According to LDA, Cu2CrS4 in P-42m (-1% biaxial strain in the (001) plane) has an average volume per atom of 18.2 A^3/atom.
At the PET-MAD-S 1.6 (machine-learned potential) level, RbCsSc2S4 in P-6m2 shows an average volume per atom of 25.1 A^3/atom.
At the GGA-PBEsol level, niobium nickel silicide (NbNiSi) in P6_3mc shows an average volume per atom of 13.5 A^3/atom.
At the TM level, nickel monoboride in I4_1/amd shows an average volume per atom of 7.9 A^3/atom. When NiB (Cmcm) is measured, the volume is 8.02 Å³/atom (diffraction).
At the GGA-PBEsol level, sodium chromium titanium sulfide (NaCrTiS4) in Cm (at 2.5 GPa) shows an average volume per atom of 18.6 A^3/atom.
At the r²SCAN level, IrLaSiC in P4/nmm shows an average volume per atom of 17.3 A^3/atom.
According to OFR2, HfScLaBaO6 in R3 has an average volume per atom of 14.9 A^3/atom.
According to r²SCAN, VTa2Si2C5 in P3m1 has an average volume per atom of 12.0 A^3/atom.
According to r²SCAN, the Mg-La-Pt-Au compound MgLaPtAu in R3m has an average volume per atom of 22.4 A^3/atom.
At the r²SCAN level, thallium bismuth selenide (Tl3BiSe3) in R3m shows an average volume per atom of 32.1 A^3/atom.
According to LDA, calcium fluorotitanate in Fm-3m (uniaxial strain ∥ [110]: +2%) has an average volume per atom of 16.8 A^3/atom. As measured, unstrained CaTiF6 (R-3m) has a volume of 16.99 Å³/atom (diffraction).
At the vdW-DF3-opt2 level, Cu3AsSe4 in P-43m (at 1 GPa) shows an average volume per atom of 21.3 A^3/atom.
According to r²SCAN, the Ni-Cu-Al compound Ni2Cu2Al in I4/mmm ((001) in-plane biaxial strain of -1%) has an average volume per atom of 11.3 A^3/atom.
According to PET-MAD-S 1.6 (machine-learned potential), titanium carbide (Ti4C3) in C2/m has an average volume per atom of 11.6 A^3/atom.
At the GGA-PBEsol level, the Fe-Co-Pd compound Fe2Co3Pd in P4mm shows an average volume per atom of 11.6 A^3/atom.
At the GGA-PBEsol level, the V-W compound V3W5 in Im-3m shows an average volume per atom of 14.6 A^3/atom.
At the GGA-PBEsol level, the Zr-Ag-Pd-Au compound ZrAgPdAu in Pmmm shows an average volume per atom of 17.4 A^3/atom.
At the GGA-PBEsol level, yttrium scandium indium nitride (YSc2InN4) in R3m shows an average volume per atom of 12.3 A^3/atom.
At the HSE06 level, zirconium manganese oxide (ZrMn2O6) in P-31m (at 2.5 GPa) (remark: not the ground state) shows an average volume per atom of 10.2 A^3/atom.
According to r²SCAN, cobalt monogermanide in P6/mmm has an average volume per atom of 13.5 A^3/atom.
According to r²SCAN+SOC, the W-Pd-Cu compound WPd3Cu2 in P4/mmm has an average volume per atom of 13.8 A^3/atom.
At the EAM (force field) level, Heusler AlNi2Ti shows an average volume per atom of 13.9 A^3/atom.
According to r²SCAN, the Sc-Ni-Pb compound Sc2Ni2Pb in Immm has an average volume per atom of 17.6 A^3/atom.
According to PET-OMAD-S (machine-learned potential), LiNb3O8 in Cm has an average volume per atom of 13.3 A^3/atom. In the lab, LiNb3O8 (P21/c) shows a volume of 11.39 Å³/atom (diffraction).
According to GGA-PBEsol, the W-Cr-Mo compound W2Cr3Mo in Amm2 has an average volume per atom of 13.5 A^3/atom.
At the HSE06 level, Sn2Pb3Si3 in Cmm2 (+0.5% biaxial strain in the (001) plane) shows an average volume per atom of 30.9 A^3/atom.
According to vdW-DF-C09, chalcopyrite zinc tin antimonide has an average volume per atom of 32.0 A^3/atom.
According to PET-OMAD-S (machine-learned potential), rubidium tantalum oxide (Rb3TaO8) in I-42m has an average volume per atom of 16.5 A^3/atom. When Rb3TaO8 (I-42m) is measured, the volume is 16.76 Å³/atom (diffraction).
According to PET-OMat-S (machine-learned potential), AlIn4NSb4 in R3m has an average volume per atom of 31.0 A^3/atom.
At the r²SCAN level, strontium tin chloride (SrSnCl6) in Fm-3m shows an average volume per atom of 37.7 A^3/atom.
According to GGA-PBEsol, Y3Se2SF3 in R32 has an average volume per atom of 17.3 A^3/atom.
According to GGA-PBEsol, Mg2Zn3O5 in I4/mmm (+3% biaxial strain in the (001) plane) has an average volume per atom of 9.9 A^3/atom.